## Mn2VI6 [Pnnm]
DFT-HSE06 results
computed least direct gap: 3.16 eV
density: 5.08 g/cm³
energy above competing phases: 85 meV/atom

## B14Se5 [Cm]
DFT-HSE06 results
computed least direct gap: 3.11 eV
computed band gap with spin-orbit coupling: 2.90 eV

## Sr4NiO5 [Pmmn]
r2SCAN+U results
computed least direct gap: 1.50 eV

## tungsten dioxide [P63/mmc]
DFT-HSE06 results
computed least direct gap: 2.35 eV
computed band gap with spin-orbit coupling: 1.66 eV

## CuFeRh2O5 [Cmc21]
r2SCAN+U+rVV10 results
computed least direct gap: 1.00 eV

## ordered CsGe0.25Si0.75 [P-43n]
DFT-HSE06 results
computed least direct gap: 2.12 eV
computed band gap with spin-orbit coupling: 2.12 eV

## Na2Se2O7 [Fdd2]
DFT-HSE06 results
computed least direct gap: 5.50 eV
density: 3.20 g/cm³
energy above competing phases: -3 meV/atom

## PbLa2ThW4O14 [C2/m]
r2SCAN+U results
computed least direct gap: 1.04 eV

## boron nitride [Amm2]
DFT-HSE06 results
computed least direct gap: 2.91 eV
measured: BN (hexagonal (h-BN), P63/mmc): smallest direct gap = 6.4 eV (film, 300 K, photocurrent spectroscopy)

## VSbF8 [P-1]
r2SCAN+rVV10 results
computed least direct gap: 0.93 eV

## Mn4SiO10 [P-421m]
DFT-r2SCAN results
computed least direct gap: 0.77 eV

## Ca2Mg3CdNiS7 [Pc]
DFT-HSE06 results
computed least direct gap: 2.00 eV